Simulation summary

We ran r²SCANh on B2 KI and found that its calculated smallest direct gap is 4.976 eV. In experiments on KI (rocksalt, Fm-3m), the band gap is 6.2 eV.

We ran Tersoff (force field) on ordered Ge$_{0.125}$Si$_{0.875}$ (No. 160) (-2.25% (0001) biaxial strain) and found that its volume is 19.7 Å³/atom.

When NiAs-type CrTe is calculated with revTPSS, the net moment is 1.97 μB/atom. Experimentally, it has a saturation moment per atom of 1.2 μB.

When YAlN$_{2}$ (No. 123) is calculated with DFT (PBEsol), the elastic constant C13 is 101.1 GPa, the elastic constant C33 is 365.0 GPa, the elastic constant C44 is 147.6 GPa, the Poisson's ratio (Hill average) is 0.199, the longitudinal speed of sound in a polycrystal is 8.623 km/s and the transverse speed of sound in a polycrystal is 5.284 km/s.

When EuSnN$_{2}$ (No. 156) is calculated with DFT (PBE) (remark: doubtful), the spin polarisation near the Fermi level is 88.96 %.

When In$_{6}$AlAs$_{4}$Sb$_{3}$ (No. 160) (-1% (0001) biaxial strain) is calculated with DFT (PBE), the volume is 31.2 Å³/atom.

We ran GFN1-xTB (tight binding) on ordered Sn$_{0.5}$Ge$_{0.5}$ (No. 186) and found that its volume is 28.3 Å³/atom.

We ran DFT (PBE) on VW3Ge2Si6 (Cm) (+1% biaxial strain in the (100) plane) and found that its density of states within about 0.4 eV of the Fermi level is 0.264 states/eV per atom.